M06-2X run on In₂Al₅P₃As₄ (space group R3m, no. 160) finished: theoretical band gap = 3.70 eV
PBEsol run on RbAlSe₂O₈ (space group P3̄m1, no. 164) finished: theoretical band gap = 2.95 eV
r²SCAN+D3(BJ) run on LuInCl₆ (space group C2/c, no. 15) finished: theoretical band gap = 4.19 eV
HSE06 run on 1T-PdSe2 (space group P-3m1), -1% uniaxial strain along [1-100] finished: theoretical band gap = 0.00 eV [experimental value: unstrained PdSe2 (layered pentagonal, Pbca): band gap = 0.5 eV (optical transmission and reflection)]
r2SCAN run on V₂CrRh₅ (space group Amm2, no. 38), Amm2 order with 50% unlike pairs finished: theoretical band gap = 0.00 eV
HSE06 run on Pd5Sn (space group Pmmn) finished: theoretical band gap = 0.00 eV
HISS run on Sc₄Bi₂PSe (space group P4/mmm, no. 123) finished: theoretical band gap = 0.00 eV
DD-PBE0 run on perovskite yttrium scandate, +1.5% uniaxial strain along [100] finished: theoretical band gap = 6.52 eV [experimental value: YScO3 (amorphous): band gap = 6.0 eV (film)]
GW (G0W0@r²SCAN) run on Hg2GeS4 (space group I-42m) finished: theoretical band gap = 2.16 eV
vdW-DF-cx run on BaIr₂Ga₅ (space group Immm, no. 71) finished: theoretical band gap = 0.00 eV
HISS run on NpAlGa (space group P6/mmm, no. 191), +3.6% biaxial strain in the (0001) plane, other dimensions held finished: theoretical band gap = 0.00 eV
HSE06@PBE run on ZnHg₂S₂Se (space group C2, no. 5) finished: theoretical band gap = 1.57 eV